Simulation summary

Q: What does HSE06 give for SrIn2S4 [I422]?
A: The B0 is 31 GPa.

Task: estimate the r2SCAN result for Mg2AgAlTe4 [I-42m].
Answer: CBM effective mass 0.17 m_e

Task: estimate the MACE-MPA-0 (machine-learned potential) result for Ti4Co [Ibam].
Answer: shear modulus (VRH average) 26.83 GPa, E_Hill 74.39 GPa, Hill-averaged Poisson ratio 0.386, longitudinal wave speed cL in a polycrystal 5.183 km s⁻¹, transverse wave speed cT in a polycrystalline solid 2.232 km s⁻¹ and Debye temperature ΘD from the average sound velocity 301.5 K

Task: estimate the r²SCAN+rVV10 result for Ti4NiAg [P4/mmm] ((110) biaxial strain, ε = +1%).
Answer: mean atomic volume 15.8 A^3/atom

Task: estimate the r2SCAN result for ordered Mg0.6Zn0.4S0.2Te0.8 [R3m].
Answer: formation energy -0.87 eV/atom

Task: estimate the PET-OMat-S (machine-learned potential) result for ScIrAl [P-62m] (remark: doubtful: it relaxed to a cell whose proportions differ from the given one's by over 8%).
Answer: shear modulus (VRH average) 24.65 GPa, E_Hill 69.67 GPa, elastic constant C11 155.9 GPa, elastic constant C12 118.3 GPa, elastic constant C13 126.7 GPa and elastic constant C33 150.4 GPa

Q: What does MACE-MPA-0 (machine-learned potential) give for Ni2Cu3 [Immm] (+1% biaxial strain in the (100) plane)?
A: The mean atomic volume is 11.6 A^3/atom.

Task: estimate the HSE12 result for Au6Sn2Bi3Sb [Amm2] (uniaxially strained by -1.6% along [001]).
Answer: calculated band gap 0.00 eV

Task: estimate the PBEsol result for Pd3InSn2 [P-6m2].
Answer: mean atomic volume 20.0 A^3/atom

Q: What does optB88-vdW give for Sr2ZrTiO6 [C2/m] (remark: doubtful: it includes the strain energy of another functional's geometry)?
A: The formation energy is -3.57 eV/atom.

Task: estimate the AM05 result for Mg2LiCd3Cu2 [C222].
Answer: electronic DOS in a window of about ±0.2 eV centered on the Fermi energy 0.243 states/eV per atom

Task: estimate the PBEsol result for lithium cyanamide [I4/mmm] ((001) biaxial strain, ε = +1%).
Answer: harmonic average of the effective mass of holes over crystal directions 1.114 m_e, strain-induced change in total energy 0.385 meV/atom and mean in-plane stress (negative in compression) 0.642 GPa

Task: estimate the r2SCAN result for CsGeTaS5 [P-1] ((001) biaxial strain, ε = +1.2%) (remark: doubtful).
Answer: harmonic average of the effective mass of holes over crystal directions 2.852 m_e

Q: What does PET-OMat-S (machine-learned potential) give for AgCo8 [I4/mmm] (remark: without LO-TO splitting)?
A: The top zone-centre optical mode is 271 1/cm.

Task: estimate the LDA result for PdNi3 [Imm2] (moments aligned ferromagnetically).
Answer: net magnetization 0.55 μB/atom
Measurements on Ni0.75Pd0.25 (alloy, Fm-3m) find a saturation moment per atom of 0.59 μB.

Q: What does SCAN+rVV10 give for HSbS2 [C2/m]?
A: The median optical transition energy E_med is 4.217 eV.